Computed values

formula & symmetry & case & theory & remark & result & lab value \\
\hline
C15 ZrFe2 & Fd-3m & - & DFT-PBE & - & unit-cell parameter a 7.025 angstrom & a = 7.074 Å \\
TiSSe & P$\bar{3}$m1, No. 164 & 2D sheet, 2 monolayers & PBE+D3(BJ) & - & cleaving energy 0.51 J/m^2 & - \\
akimotoite (MgSiO3) & R-3 & - & r2SCAN0+D4 & - & calculated largest spacing between adjacent energy levels near the Fermi level 9.785 eV; calculated highest occupied to lowest unoccupied eigenvalue gap 9.785 eV & MgSiO3 (enstatite, Pbca): band gap 8.8 eV (300 K, normal-incidence specular reflectance) \\
InAlN2 & P3m1 & neutral In vacancy (site 1 of 3), 36-atom cell & DFT-r2SCAN & - & average outward breathing displacement of the defect's nearest neighbours 0.057 angstrom; greatest distance moved by any host atom 0.160 angstrom & - \\
Rh$_{2}$Cu & I4/mcm, No. 140 & (101) facet, 7.3 Å slab & MACE-MPA-0 (machine-learned potential) & - & specific surface energy 1.17 J/m^2 & - \\
PbGe & F$\bar{4}$3m, No. 216 & - & AM05 & - & mean density of states in a window of roughly ±0.4 eV centred on E$_{F}$ 0.174 states/eV per atom & - \\
In$_{2}$GaAlSb$_{4}$ & R3m, No. 160 & neutral V$_{In}$ center (site 1 of 2), 32-atom host supercell & DFT-PBE & - & average outward breathing displacement of the defect's nearest neighbours -0.385 angstrom; greatest distance moved by any host atom 0.403 angstrom & - \\
GeSb$_{2}$Te$_{4}$ & R3m, No. 160 & - & rev-vdW-DF2 & - & mean atomic volume 31.2 Å^3/atom & - \\
Si4Ge3C & Pm & - & DFT-PBE & - & mean atomic volume 18.8 Å^3/atom & - \\
fluorite-type CoSi$_{2}$ & - & (111) facet, 12.3 Å slab & DFT-PBEsol & - & work function 5.05 eV & CoSi2 (Fm-3m): work function 4.4 eV \\
Pb2SnBr2I4 & P3m1 & - & HSE06@PBE & - & calculated largest spacing between adjacent energy levels near the Fermi level 2.679 eV; calculated highest occupied to lowest unoccupied eigenvalue gap 2.679 eV & - \\
Cd3SSeTe & #156 & Sb_{Te}, 1 in 4 & HSEsol & doubtful & net spin magnetisation per cell 0.000 μ_B; largest local magnetic moment (spin contribution) 0.000 μ_B & - \\
KY$_{2}$CuS$_{4}$ & Cmcm, No. 63 & Pb$_{Cu}$ center, 1 out of 4 & DFT-PBEsol & - & unit-cell parameter a 3.933 angstrom; cell length b 13.35 angstrom; unit-cell edge length c 13.93 angstrom; average distance from the dopant site to its 4 nearest neighbors 2.656 angstrom; per-atom volume change ΔV/V$_{0}$ 4.160 % & - \\
SnPtS$_{2}$Se$_{2}$ & P2/m, No. 10 & neutral V$_{Se}$ center, 24 atoms per supercell, pure elements as reference & rev-vdW-DF2 & - & energy of formation 1.89 eV & - \\
Hg$_{2}$STe & R3m, No. 160 & (11$\bar{2}$0) facet, 4.4 Å slab & PET-MAD-S 1.6 (machine-learned potential) & - & specific surface energy 0.13 J/m^2 & - \\
Ba2SrZr2SnO9 & P3m1 & - & DFT-PBE & - & ρ 6.049 g/cm3; mean NN distance 2.262 angstrom; unit-cell parameter a 5.937 angstrom; unit-cell edge length c 7.262 angstrom; average bond length from Zr to its 6 closest atoms 2.103 angstrom; average bond length from Sn to its 6 closest atoms 2.088 angstrom & - \\
CoNiAl2 & P4/mmm & neutral Ni vacancy, 32-atom cell, from the pure elements & DFT-PBE & - & energy of formation 1.11 eV & - \\
GaSe & - & Zn$_{Ga}$ center in a sheet, 1 out of 18 & DFT (LDA) & doubtful & work function 5.47 eV & - \\
W$_{4}$Se$_{7}$Te & P3m1, No. 156 & neutral V$_{W}$ center (site 3 of 4), 36 atoms per supercell, pure elements as reference & MACE-MPA-0+D3(BJ) (machine-learned potential) & - & energy of formation 3.17 eV & - \\
Bi3SbS6 & - & neutral Bi vacancy (site 3 of 3) in a sheet, 30-atom cell & DFT-PBE & doubtful & net spin magnetisation per cell 0.000 μ_B; largest local magnetic moment (spin contribution) 0.000 μ_B & - \\
rock-salt HfN & Fm-3m & (001) surface, 13.6 Å film & DFT-PBEsol & - & work function 2.45 eV & HfN (Fm-3m): work function 3.7 eV \\
Mo$_{2}$Se$_{3}$Te & P3m1, No. 156 & neutral Te$_{i}$ center, 24-atom host supercell & r2SCAN+D3(BJ) & doubtful: the cells may differ in a second way, such as a distortion that only some of them made, so their differences needn't come from the stated change & greatest distance moved by any host atom 1.256 angstrom & - \\
TaNbN2 & Pmm2 & C substituting for N (next to 4 Nb and 2 Ta), 6.25% C & DFT-PBE & doubtful & mean density of states in a window of roughly ±0.4 eV centred on E$_{F}$ 0.171 states/eV per atom & - \\
NbW & P2$_{1}$/m, No. 11 & (001) facet, 10.6 Å slab & DFT-PBE & - & specific surface energy 2.76 J/m^2 & - \\
Al$_{7}$As$_{4}$Sb$_{3}$ & R3m, No. 160 & neutral As$_{Sb}$ center (site 3 of 3), 42 atoms per supercell, pure elements as reference & MACE-MPA-0 (machine-learned potential) & - & energy of formation -0.73 eV & - \\
MgZn$_{2}$Te$_{3}$ & Imm2, No. 44 & - & PET-OMAD-S (machine-learned potential) & - & mean atomic volume 29.7 Å^3/atom & - \\
NiIn4 & Ccce & (110) surface, 5.6 Å film & MACE-MPA-0 (machine-learned potential) & - & specific surface energy 0.43 J/m^2 & - \\
ZnSiN$_{2}$ & R3m, No. 160 & neutral V$_{N}$ center (next to 1 Si), 28-atom host supercell & DFT-PBEsol & - & greatest distance moved by any host atom 0.278 angstrom & - \\
t-HfO$_{2}$ & - & (100) facet, 8.9 Å slab & DFT-r2SCAN & - & calculated direct band gap 3.810 eV & bulk HfO2 (monoclinic, P21/c): smallest direct gap 5.61 eV (powder, 300 K, diffuse reflectance) \\
Zn$_{6}$P$_{3}$BrCl$_{2}$ & P31m, No. 157 & - & PET-OMat-S+D3(BJ) (machine-learned potential) & - & formation energy from the elements -0.46 eV per atom & - \\
Hf$_{3}$Mo$_{2}$WN$_{6}$ & P3, No. 143 & - & DFT-PBE & - & mean density of states in a window of roughly ±0.4 eV centred on E$_{F}$ 0.178 states/eV per atom; mixing enthalpy with respect to P$\bar{6}$ HfWN$_{2}$ and P$\bar{6}$ HfMoN$_{2}$ -7.771 meV atom⁻¹ & - \\
CsRbO$_{2}$ & Imm2, No. 44 & - & DFT-PBEsol & - & formation energy from the elements -1.09 eV per atom & - \\